{"compound": "yttrium nickel nitride (Y2NiN2)", "space_group": "I4/mmm", "method": "DFT (PBEsol)", "bulk modulus B0 [GPa]": 156}
{"compound": "cadmium scandium sulfide (CdScS2)", "space_group": "R-3m", "method": "HSE06 hybrid DFT", "cell volume per atom [Å3/atom]": 20.7}
{"compound": "Hf4InGaC2", "space_group": "P-6m2", "method": "r2SCAN meta-GGA", "E_f [eV/atom]": -0.86}
{"compound": "MgCd2PClI2", "space_group": "Pm", "method": "MACE-MPA-0 (machine-learned potential)", "G_VRH [GPa]": 8.23, "Hill-averaged Young's modulus [GPa]": 21.15, "VRH Poisson's ratio": 0.284, "longitudinal sound speed in the polycrystalline material [km s⁻¹]": 2.647, "polycrystalline shear wave velocity [km s⁻¹]": 1.453, "Debye temperature from elastic constants [K]": 147.9}
{"compound": "calcium silver selenide (CaAg2Se2)", "space_group": "P-3m1", "method": "MACE-MPA-0 (machine-learned potential)", "remark": "without LO-TO splitting", "highest optical phonon frequency at Γ [cm^-1]": 168}
{"compound": "AgGaSeTe", "space_group": "I212121", "method": "r²SCAN+SOC", "E_f [eV/atom]": -0.42}
{"compound": "NiAl", "space_group": "P3m1", "expt.": "NiAl (Pm-3m): volume 11.96 Å³/atom (diffraction)", "method": "PET-OMat-S (machine-learned potential)", "cell volume per atom [Å3/atom]": 12.8}
{"compound": "Au2CdZn intermetallic", "space_group": "P4/mmm", "method": "r2SCAN meta-GGA", "E_f [eV/atom]": -0.22}
{"compound": "In2BNP2", "space_group": "Cm", "system": "-1.5% axial strain in the [001] direction", "method": "HSE06 hybrid DFT", "remark": "without LO-TO splitting", "highest optical phonon frequency at Γ [cm^-1]": 949}
{"compound": "rock-salt titanium nitride", "space_group": "Fm-3m", "expt.": "volume 9.49 Å³/atom (diffraction)", "method": "AM05", "cell volume per atom [Å3/atom]": 9.3}
{"compound": "CoNi7 intermetallic", "space_group": "Fm-3m", "method": "WC", "remark": "doubtful", "density of electronic states g(E) within roughly 0.2 eV on either side of the Fermi level [states/eV per atom]": 1.551}
{"compound": "CaMg4Ge3", "space_group": "P4/mmm", "method": "r2SCAN meta-GGA", "density of electronic states g(E) within roughly 0.2 eV on either side of the Fermi level [states/eV per atom]": 0.155, "G_VRH [GPa]": 35.57, "Hill-averaged Young's modulus [GPa]": 87.94, "elastic stiffness coefficient c11 [GPa]": 114.2, "elastic stiffness coefficient c12 [GPa]": 18.30, "elastic stiffness coefficient c13 [GPa]": 29.35}
{"compound": "Hf2TaCN2", "space_group": "I4mm", "method": "WC", "density of electronic states g(E) within roughly 0.2 eV on either side of the Fermi level [states/eV per atom]": 0.270}
{"compound": "copper tantalum vanadium selenide (Cu6TaVSe8)", "space_group": "P-4m2", "method": "DFT (PBEsol)", "calculated electronic band gap [eV]": 0.93}
{"compound": "zinc-blende mercury selenide", "system": "-1% axial strain in the [111] direction", "expt.": "unstrained HgSe (F-43m): highest zone-centre phonon 133 cm⁻¹ (90 K, Raman scattering)", "method": "PBEsol+D3(BJ)", "remark": "without LO-TO splitting", "highest optical phonon frequency at Γ [cm^-1]": 138}
{"compound": "Ba3NbSn2O9", "space_group": "P-3m1", "method": "r2SCAN meta-GGA", "density of electronic states g(E) within roughly 0.4 eV on either side of the Fermi level [states/eV per atom]": 0.283}
{"compound": "TiAuIn2", "space_group": "P4/mmm", "system": "-2.4% uniaxial strain along [001]", "method": "DFT (PBEsol)", "lowest Γ-point phonon frequency excluding acoustic modes (imaginary reported as negative) [cm^-1]": 58.82}
{"compound": "RuPt4 intermetallic", "space_group": "R-3m", "method": "DFT (PBEsol)", "remark": "without LO-TO splitting", "highest optical phonon frequency at Γ [cm^-1]": 222}
{"compound": "Cd5ZnS4Se2", "space_group": "Cm", "method": "DFT (PBEsol)", "remark": "doubtful", "one-third of the trace of the high-frequency dielectric tensor": 6.732, "n_avg (long-wavelength limit, mean over directions)": 2.595}
{"compound": "LiSmS2", "space_group": "R-3m", "system": "+3.38% shear strain between [0001] and [11-20]", "method": "HSE06 hybrid DFT", "net magnetic moment μ [μ_B/atom]": 1.25}
{"compound": "sodium aluminum fluoride (Na2AlF5)", "space_group": "P4/mmm", "method": "WC", "electron effective mass m* [m₀]": 0.60}
{"compound": "TiPt4Al3 intermetallic", "space_group": "I4/mmm", "method": "rVV10", "cell volume per atom [Å3/atom]": 15.5}
{"compound": "CaMgAgY intermetallic", "space_group": "F-43m", "system": "+3.6% axial strain in the [110] direction", "method": "DFT (PBEsol)", "remark": "without LO-TO splitting", "highest optical phonon frequency at Γ [cm^-1]": 233}
{"compound": "Ni6Au3Zn2Cu intermetallic", "space_group": "C2/m", "method": "rev-vdW-DF2", "net magnetic moment μ [μ_B/atom]": 0.14}